Simulation summary

Al1 As1 Ga3 Sb3 (space group P3m1, no. 156), -2% biaxial strain in the (10-10) plane by MACE-MPA-0 (machine-learned potential) -> elastic strain energy 7.442 meV per atom, mean in-plane normal stress in the tension-positive convention -2.144 GPa
Ga2TeSe (space group P3m1), P3m1 order with 33% unlike pairs by PBEsol+D3(BJ) (remark: doubtful: it includes the strain energy of another functional's geometry) -> ΔE_f -0.37 eV/atom
Cr1 Cu1 F12 Na6 (space group R-3, no. 148) by DFT (r2SCAN) -> total magnetic moment per atom 0.25 Bohr magnetons per atom
Nb1 S4 Sn1 (space group P-6m2, no. 187) by optB88-vdW -> mean atomic volume 21.3 A^3/atom
LaCoPtSi2 (space group I-4m2) by PET-OMat-S (machine-learned potential) -> stiffness matrix element C44 91.05 GPa
Ba1 O6 Sr1 Zr2 (space group Pmm2, no. 25), -0.5% uniaxial strain along [010] by DFT (PBE) -> computed electronic band gap 3.25 eV
Ag3 Al5 (space group P4/mmm, no. 123), +3% biaxial strain in the (001) plane by EAM (force field) -> elastic strain energy 7.577 meV per atom, mean in-plane normal stress in the tension-positive convention 2.118 GPa
Ge1 O7 Sc2 Ti1 (space group Cmc21, no. 36) by rigid-ion Morse (force field) (remark: doubtful: it relaxed to a cell whose proportions differ from the given one's by over 8%) -> mean atomic volume 11.4 A^3/atom
Al4 La1 Ti1 (space group P6/mmm, no. 191), +3% uniaxial strain along [11-20] by DFT (PBEsol) (remark: without LO-TO splitting) -> highest Γ-point phonon frequency 367 1/cm
H3 Mg1 Ti1 (space group Cmcm, no. 63), on the lattice of MgZrH3 by AM05 -> density of states within about 0.2 eV of the Fermi energy 0.376 states/eV per atom
As1 B4 P2 Sb1 (space group Pmm2, no. 25), +2% uniaxial strain along [001] by DFT (PBEsol) -> lowest Γ-point phonon frequency excluding acoustic modes (imaginary reported as negative) 131.9 1/cm
TiMn5Sn2 (space group Amm2), -1.5% biaxial strain in the (100) plane by DFT (PBE) (remark: doubtful) -> maximum distance from Ti to its first-shell neighbors 2.941 Å, perpendicular strain ε_⊥ along the (100) normal 0.895 %
Li1 Ru3 Si2 (space group P6/mmm, no. 191) by SevenNet-l3i5 (machine-learned potential) -> mean atomic volume 15.8 A^3/atom
silver indium selenide (space group P4/mmm, no. 123) by DFT (PBE) -> computed electronic band gap 0.00 eV [lab value: AgInSe2 (phase not stated): band gap 1.19 eV (direct, bulk)]
zinc-blende indium antimonide, -1% biaxial strain in the (111) plane by DFT (PBE) -> mean atomic volume 36.0 A^3/atom [lab value: unstrained InSb (F-43m): volume 33.98 Å³/atom (diffraction)]
Fe4 Mn1 V1 (space group P63mc, no. 186), on the lattice of TaMnFe4 by DFT (PBEsol) (remark: doubtful) -> ⟨d_NN⟩ 2.418 Å, ⟨d⟩ from the V site to its 16 NNs 2.755 Å
Ba2 Ga1 Li1 O4 (space group P4/mmm, no. 123) by DFT (PBEsol) (remark: doubtful) -> hole eff. mass (directional harmonic avg.) 1.227 m_e
tantalum pentoxide (space group I4/mmm, no. 139) by DFT (PBE) -> lattice constant a 5.291 Å, c-axis lattice parameter 9.622 Å, crystal density 5.448 g/cc, ⟨d_NN⟩ 1.922 Å [lab value: Ta2O5 (phase not stated): density 8.2 g/cm³ (printed as specific gravity)]
Ge5SiN8 (space group F-43m) by PET-MAD-S 1.6 (machine-learned potential) (remark: without LO-TO splitting) -> highest Γ-point phonon frequency 882 1/cm
C3 Ge1 Si4 (space group P-43m, no. 215), -2% biaxial strain in the (110) plane by DFT (LDA) -> density of states within about 0.2 eV of the Fermi energy 0.109 states/eV per atom
Al3 As1 P2 (space group Pmm2, no. 25) by DFT (PBEsol) -> average electron effective mass 0.30 m_e
Hf4 N7 Ti3 (space group C2/m, no. 12) by PET-OMAD-S (machine-learned potential) -> mean atomic volume 10.6 A^3/atom
CuZn2GaS4 (space group I-42m) by PBE+D3(BJ) -> computed minimum direct band gap 1.351 eV
Cl4 Mg1 Zn1 (space group C2/m, no. 12) by PBEsol+D3 -> mean atomic volume 20.7 A^3/atom